Computed values

| crystal | space group | theory | K_0 [GPa] | experiment |
|---|---|---|---|---|
| rhombohedral AlF3 | - | PBE | 37 | bulk modulus 53.06 GPa (powder, 295 K, diamond-anvil X-ray diffraction) |
| PtPdGeSi | Pmc21 | PET-OMAD-S (machine-learned potential) | 158 | - |
| Cd8Se4TeS3 | R3m | Stillinger-Weber (force field) | 55 | - |
| cubic GaSb | - | PET-OMat-S (machine-learned potential) | 46 | bulk modulus 56.3 GPa (zincblende) |
| Na2ClF | P4/mmm | optB88-vdW | 34 | - |
| HfTiN2BrCl | Pm | SevenNet-0+D3(BJ) (machine-learned potential) | 41 | - |
| BiSbGa2Te6 | Pm | SevenNet-0+D3(BJ) (machine-learned potential) | 27 | - |
| In2SbAs | P-4m2 | optB88-vdW | 42 | - |
| diamond-cubic Ge | - | r2SCAN+rVV10 | 76 | bulk modulus 76 GPa (diamond) |
| Sn2AuAg4In5 | Cm | PET-MAD-S 1.6 (machine-learned potential) | 52 | - |
| Si3Ge | P-4m2 | GFN1-xTB (tight binding) | 81 | - |
| In2Ga2AlAs4P | Cm | GFN1-xTB (tight binding) | 65 | - |